Computed values

Calculations on Ba4La2Cu5TiO14 [No. 123] with r2SCAN yield a largest site-resolved magnetic moment of 0.59 μB, a spontaneous magnetization of 0.00 T, a magnitude of the spin polarisation of the Fermi-level density of states of 0.00 % and an energy gain of the FM state over the most stable alternative spin configuration of -47 meV per magnetic atom.
With r²SCAN+rVV10, we obtain for titanium diantimonide [No. 140] a modulus of rigidity of 58 GPa and a Young's modulus (Y) of 145 GPa.
Calculations on yttrium amide [No. 148] with r²SCAN+U, at the ground state's structure yield an estimated energy separation from the Ce³⁺ 5d state to the conduction band minimum of 0.00 eV.
With r2SCAN, we obtain for pyrochlore neodymium iridate a modulus of rigidity of 83 GPa and a Young's modulus (Y) of 220 GPa.
Calculations on Cs2NaLuH6 [No. 225] with r2SCAN yield a volume of 19.1 Å3/atom.
Calculations on the helium interstitial (He_{i}) in Lu6Hf2WC8 [No. 162] with r2SCAN (remark: in a cell of 17 atoms) yield a He–host binding energy for a single guest atom of -0.81 eV and a relaxation volume of one He interstitial of 3.9 Å^3.
With r²SCAN, from the Fermi surface, we obtain for YPtAl [Pnma] a mean intraband plasma frequency of 3.56 eV.
With r²SCAN+U+rVV10, we obtain for copper germanate [No. 189] a volume of 13.9 Å3/atom. When CuGeO3 (Pmma) is measured, the volume is 11.98 Å³/atom (diffraction).